Simulation summary

Calculations on HfCrGe (I4/mmm, No. 139) with r²SCAN yield a bulk modulus of 128 GPa. With DD-r²SCANH, we obtain for zabuyelite (Li$_{2}$CO$_{3}$) (C2/c, No. 15) a calculated band gap of 10.4 eV. Measurements on Li2CO3 (C2/c) find an optical gap of 7.5 eV (roughly, between 7.1 and 7.6 eV by the onset's assumed shape, at 295 K, by reflection electron energy loss spectroscopy). With PBE, we obtain for LaRhAs (P63/mmc) a net magnetic moment of 0.0 μB per atom. With r²SCAN, we obtain for LaCu$_{2}$Pd$_{4}$O$_{8}$ (I4/mmm, No. 139) a volume of 15 Å³ per atom. With r²SCANh, we obtain for Li3MgZn2As3 (Imm2) a calculated band gap of 2.0 eV. With r²SCAN+rVV10, we obtain for RbCuMnTe$_{2}$ (Cmme, No. 67) a formation energy of -0.7 eV per atom. With r²SCAN, we obtain for β-AgVO$_{3}$ (C2/m, No. 12) a formation energy of -1.8 eV per atom. With r²SCAN+rVV10, we obtain for CsCuBrCl2 (I4/mcm) a volume of 27 Å³ per atom. With r²SCAN, we obtain for Sr$_{5}$P$_{4}$ (Cmce, No. 64) a volume of 28 Å³ per atom. Calculations on Ti$_{3}$Pt$_{4}$Sb$_{4}$ (P-43m, No. 215) with r²SCAN yield a density of 9.95 g/cm³, an energy above competing phases of 38 meV/atom and a cohesive energy of 5.11 eV/atom. Calculations on La$_{4}$OsBrCl$_{3}$ (P-1, No. 2) with HSEsol yield a net magnetic moment of 0.0 μB per atom. Calculations on RbMnCoH$_{6}$ (Imma, No. 74) with r²SCAN yield a net magnetic moment of 0.6 μB per atom. Calculations on HfRe2B (Pnma) with r²SCAN yield a density of 17.03 g/cm³, an energy above competing phases of 133 meV/atom, a cohesive energy of 7.37 eV/atom and a states at Fermi level of 0.70 per eV per atom. With r²SCAN+U, we obtain for Na2Ni3RuO8 (C2/m) a volume of 12 Å³ per atom. Calculations on SrSc$_{2}$ThO$_{6}$ (P4/nbm, No. 125) with r²SCAN yield a calculated band gap of 4.7 eV. With r²SCAN+U, we obtain for CuCrF$_{6}$ (R-3, No. 148) a calculated band gap of 0.6 eV. With r²SCAN+U, we obtain for Li$_{3}$CrF$_{6}$ (P-4n2, No. 118) a formation energy of -3.1 eV per atom. Calculations on HSiBO$_{3}$ (R3, No. 146) with r²SCAN yield a volume of 28 Å³ per atom. With PBE, we obtain for Mn$_{4}$Pt$_{5}$Ga (Amm2, No. 38) a largest atomic moment of 3.53 μB, a magnetisation of 0.00 T, a size of the spin polarisation at Fermi level of 0.0 % and a lead of parallel spins over the best other order of -212 meV per magnetic atom. Calculations on CrTi2O6 (C2/c) with PBE yield a net magnetic moment of 0.2 μB per atom. With PBE, we obtain for CuMnS$_{2}$ (Pna2$_{1}$, No. 33) a largest atomic moment of 3.58 μB, a magnetisation of 0.62 T, a size of the spin polarisation at Fermi level of 100 % and a lead of parallel spins over the best other order of 23 meV per magnetic atom. With r²SCAN+rVV10, we obtain for SrZnOSe (P6$_{3}$mc, No. 186) a Debye mean of the sound speeds of 2.80 km/s, a highest sound speed in any direction of 4.81 km/s, a lowest sound speed in any direction of 2.44 km/s, an acoustic impedance of a polycrystal of 23.4 MRayl and a least lattice thermal conductivity at 300 K by Cahill's model of 0.67 W/(m K). Calculations on Cd3SbI3 (Pm) with r²SCAN yield a formation energy of -0.5 eV per atom. With HSE06, we obtain for CsZn3ScSe5 (R3m) a calculated least direct gap of 2.57 eV.